Q: What does PET-OMAD-S (machine-learned potential) give for Ta2GeSi3 (space group P4/nmm, #129)?
A: The V/N is 14.8 Å3/atom.

Q: What does DFT-LDA give for L12 AlCu3 (P = 3 GPa)?
A: The V/N is 11.4 Å3/atom.

Q: What does DFT (PBEsol) give for Ti2GeSi3 (space group Cm, #8)?
A: The V/N is 14.3 Å3/atom.

Task: estimate the optB88-vdW result for La2PtTe (space group R-3m, #166).
Answer: V/N 31.4 Å3/atom

Q: What does vdW-DF-C09 give for Hf3ZrSe6Te2 (space group P2/m, #10)?
A: The V/N is 25.8 Å3/atom.

Q: What does BEEF-vdW give for Zn2ScPd2 (space group C2/m, #12)?
A: The V/N is 16.5 Å3/atom.

Task: estimate the r2SCAN+D3(BJ) result for C5P4 (space group R3c, #161) (P = 1 GPa).
Answer: V/N 19.4 Å3/atom

Q: What does hybrid DFT (HSE06) give for Rb3K3TeS2Se3 (space group R3, #146)?
A: The V/N is 37.7 Å3/atom.

Task: estimate the TM result for CsCdInBr2Cl4 (space group C2, #5).
Answer: V/N 34.7 Å3/atom

Q: What does PET-OMat-S (machine-learned potential) give for WCo3Al2 (space group P4/mmm) (+0.75% biaxial strain in the (001) plane)?
A: The V/N is 12.2 Å3/atom.

Task: estimate the r2SCAN+D3(BJ) result for SrCaS6 (space group P-4, #81).
Answer: V/N 21.0 Å3/atom

Task: estimate the PET-MAD-S 1.6 (machine-learned potential) result for Li2ZnGeSe4 (space group Pc).
Answer: V/N 23.5 Å3/atom
In experiments on it, the volume is 23.15 Å³/atom (296 K, diffraction).